The 119Sn Mössbauer parameters of monoclinic Ba-Pt-Zn-Sn compound Ba₂Pt₆ZnSn [C2/m, No. 12] was studied in DFT (r2SCAN), where its Sn Mössbauer shift δ (w.r.t. CaSnO₃ or SnO₂) equals 1.52 mm/s, its tin quadrupole splitting Δ equals 1.55 mm/s, its principal EFG component Vzz at the Sn site equals -18.5 ×10²¹ V/m² and its EFG asymmetry parameter η at the Sn site equals 0.28.

Within DFT (r2SCAN), tetragonal praseodymium aluminum germanide (PrAlGe) [I4₁md, No. 109] is found to have a stiffness coefficient c11 of 130 GPa, a stiffness coefficient c12 of 46.8 GPa, a stiffness coefficient c13 of 50.5 GPa, a stiffness coefficient c33 of 183 GPa, a stiffness coefficient c44 of 61.6 GPa and a stiffness coefficient c66 of 70.6 GPa.

tetragonal potassium cerium copper fluoride (KCeCu₂F₈) [I422, No. 97] was studied in r2SCAN+U, where its magnetization equals 0.067 T.

Within DFT (r2SCAN), cubic rubidium sodium cadmium fluoride (Rb₂NaCdF₆) [Fm-3m, No. 225] is found to have a L* value of 52, a redness (a*) of -18, a CIELAB yellow-blue coordinate b* of -7 and a chroma C* of 20.

The 193Ir Mössbauer parameters of orthorhombic W-Rh-Ir compound W₃Rh₂Ir₃ [Immm, No. 71] was studied in DFT (r2SCAN), where its ⟨δ⟩ relative to Ir metal equals 0.82 mm/s.

Pd8PtAl2 [C2/m] was studied in DFT (r2SCAN), where its mean imaginary dielectric constant ε₂ due to interband transitions at wavelengths of 800 to 2500 nm equals 57.

monoclinic barium aluminum germanide (Ba₃Al₂Ge₂) [C2/m, No. 12] was studied in DFT (r2SCAN), where its ε1 at 633 nm equals 7.9 and its ε2 at 633 nm equals 12.

orthorhombic strontium ruthenium oxide (SrRuO₃) [Cmcm, No. 63] was studied in DFT (r2SCAN), where its Pugh ratio (K/G) equals 1.80, its longitudinal sound velocity vL equals 6.72 km s⁻¹, its sound velocity vT (shear mode) equals 3.79 km s⁻¹, its vm equals 4.22 km s⁻¹, its Debye temperature TD equals 546 K and its minimum lattice thermal conductivity equals 1.5 W/(m·K). Measurements on SrRuO3 (Pnma) find a longitudinal speed of sound of 6.312 km/s (polycrystal, 295 K, experimental column of Table IV) and a transverse speed of sound of 3.08 km/s (at 97% of the theoretical density, at room temperature, by ultrasonic pulse-echo, on a sintered polycrystal). Measurements on SrRuO3 (orthorhombic distorted perovskite, Pnma) find a Debye temperature of 368 K (ceramic, calorimetric, thermal relaxation calorimetry).

Within hybrid DFT (HSE06), rhombohedral silver tin fluoride (Ag₆SnF₁₂) [R-3, No. 148] is found to have a calculated energy gap for one spin direction of 3.38 eV.

Within DFT (r2SCAN), tetragonal La₄O₇Se₃Si₂ [I4₁/amd, No. 141] is found to have a G-modulus of 47.0 GPa, a Young's modulus of 123 GPa, a Poisson's ratio of 0.31, a theoretical density of 5.71 g/cm^3, a B of 105 GPa and a Ranganathan–Ostoja-Starzewski anisotropy index of 0.21. Experimentally, it has a density of 5.753 g/cm³ (tetragonal, calculated from X-ray cell).

rhombohedral CoGeLa₂O₆ [R-3, No. 148] was studied in r2SCAN+U, where its La 5d electron count per atom (filled states) equals 1.1, its VBM-referenced center of mass of the occupied La 5d partial DOS equals -3.22 eV, its La 4f electron count per atom (filled states) equals 0.2, its VBM-referenced center of mass of the occupied La 4f partial DOS equals -2.37 eV, its Co 3d electron count per atom (filled states) equals 7.2 and its VBM-referenced center of mass of the occupied Co 3d partial DOS equals -2.53 eV.

Ca3ZnCoO6 [C2/c] was studied in r2SCAN+U, where its stiffness coefficient c46 equals -6.9 GPa.